Cu2Ga2Se3Te (#5) by DFT-r2SCAN -> formation energy -0.50 eV per atom
tetragonal scheelite BiVO4 (I41/a) by DFT-HSE06 -> computed band gap 3.24 eV
InSnTe (#166) by r2SCAN+rVV10 -> bulk modulus 27 GPa
Hf2Hg (I4/mmm), (103) surface by r2SCAN+rVV10 -> work function 4.43 eV
MgCdZn2S4 (I-4), bands: hse06, direction: fastest, kelvin: 300, field: 100, length: 50 by ensemble Monte Carlo (on r2SCAN's valleys corrected by HSE06) -> mean velocity of electrons over their first 50 nm at 100 kV/cm 1.87 10⁷ cm/s, electron mobility along the field by Monte Carlo 390 cm²/(V s)
ErHSe (#187), start: r²SCAN by GW (G₀W₀@r2SCAN) (remark: 4f levels left out) -> computed band gap 2.72 eV
Al4ScV2(3 2 1) (#139) by DFT-r2SCAN -> surface energy 1.93 J/m²
Cd4OS3 (#215) by DFT-HSE06 -> computed least direct gap 1.41 eV, computed band gap with spin-orbit coupling 1.40 eV, density 5.11 g/cm³, energy above competing phases 55 meV/atom
Mg2GeS4 (Pnma) by AMSET without the carriers' screening of phonons (r2SCAN's bands fitted to HSE06's, with spin-orbit coupling) -> share of polar phonons in the pure crystal's scattering of holes at 300 K 96 %, ratio of the best axis's peak power factor with holes at 300 K by AMSET to the worst axis's at that doping 1.9, peak power factor with holes at 300 K by AMSET along the best axis 5.1 μW/(cm K²), conductivity with 10¹⁹ holes per cm³ at 300 K by AMSET 10 S/cm, mobility with 10¹⁹ holes per cm³ at 300 K by AMSET 7 cm²/(V s)
B4Rh8Zn5 (#65) by DFT-r2SCAN -> resistivity at 300 K of a square wire 8 nm wide in r2SCAN, with any correction for spin-orbit coupling 19.0 μΩ cm, Drude lifetime of the electrons at 300 K 22.32 fs, phonon-limited resistivity at 77 K by Ziman's formula in r2SCAN, with any correction for spin-orbit coupling 2.09 μΩ cm, plasma energy in r2SCAN 3.95 eV, rise of the phonon-limited resistivity with temperature at 300 K in r2SCAN, with any correction for spin-orbit coupling 0.384 % per K, ratio of the highest to the lowest resistivity by direction in r2SCAN, with any correction for spin-orbit coupling 2.85
Si3Sr2 (#63) by DFT-r2SCAN -> formation energy -0.45 eV per atom
K3Nb(O2)4 (I-42m) by DFT-r2SCAN -> shear modulus 19 GPa, Young's modulus 48 GPa
AgLaOSe (#129) by phonons at Γ and the response to a field (r2SCAN) -> static permittivity, as AMSET was given it 21.8, polar phonon's effective energy 32 meV
Nb3SiC (Cmcm) by DFT-PBEsol -> phonon-limited resistivity at 300 K along the best direction 21.18 μΩ cm, ratio of the highest to the lowest resistivity by direction 2.69, phonon-limited resistivity at 77 K by Ziman's formula 3.77 μΩ cm, rise of the phonon-limited resistivity with temperature at 300 K 0.407 % per K, Drude lifetime of the electrons at 300 K 10.6 fs, plasma energy in PBEsol 3.62 eV
Ga2SiTe (#115), temperature: 600, bands: hse06, carriers: electrons, doping: 19 by perturbation theory (r2SCAN) -> electronic permittivity, as AMSET was given it 12.4
Al3Cu13 (#38) by DFT-r2SCAN -> shear modulus 48 GPa, Young's modulus 130 GPa
Ac5O12Rh2 (#12) by DFT-r2SCAN (remark: without scattering by spins) -> lattice thermal conductivity along a at 300 K by the Boltzmann equation in r2SCAN 6.61 W/(m K), lattice thermal conductivity along b at 300 K by the Boltzmann equation in r2SCAN 10.18 W/(m K), lattice thermal conductivity along c at 300 K by the Boltzmann equation in r2SCAN 5.55 W/(m K), mean lattice thermal conductivity with one isotope of each element at 300 K by the Boltzmann equation in r2SCAN 7.52 W/(m K), lattice thermal conductivity in its best direction at 300 K by the Boltzmann equation in r2SCAN 10.18 W/(m K)
S3Sc4 (#166), spin-orbit: if heavy by r2SCAN with the coupling to phonons -> Sommerfeld coefficient γ in r2SCAN, with any correction for spin-orbit coupling 9.68 mJ/(mol K²)
CaMn2Bi2 (P-3m1), temperature: 300, mass of: Bi, mass: 74.9 by Boltzmann equation in r2SCAN, with Bi's mass set to 74.9 -> mean width of the phonons, as a share of their frequency, at 300 K by the Boltzmann equation in r2SCAN, with one element's mass changed 1.73 %, share of the lattice thermal conductivity that is tunnelling between modes at 300 K by the Boltzmann equation in r2SCAN, with one element's mass changed 3.41 %, share of the heat-carrying phonons' scattering that is by four-phonon collisions at 300 K by the Boltzmann equation in r2SCAN, with one element's mass changed 9.6 %, free path beyond which half of the heat is carried at 300 K by the Boltzmann equation in r2SCAN, with one element's mass changed 24.4 nm
Ag2InGaS4 (I-4) by DFT-HSE06 -> birefringence at 248 nm on HSE06's bands 0.055, refractive index at 248 nm on HSE06's bands 2.62
CaLa2S4 (I-42d) by r2SCAN+rVV10 -> shear modulus 38 GPa, Young's modulus 98 GPa; vs expt.: CaLa2S4 (I-43d): Young's modulus = 95 GPa
GeInTe3 (#162) by DFT-r2SCAN -> density 5.64 g/cm³, energy above competing phases -22 meV/atom, cohesive energy 2.89 eV/atom
xenotime-type LuO4P by HSEsol (remark: without LO-TO splitting) -> highest zone-center phonon 1100 cm⁻¹; vs expt.: highest zone-centre phonon = 1067 cm⁻¹ (295 K, micro-Raman)
FeMn3(0 0 1) (#71) by DFT-r2SCAN -> surface energy 2.14 J/m²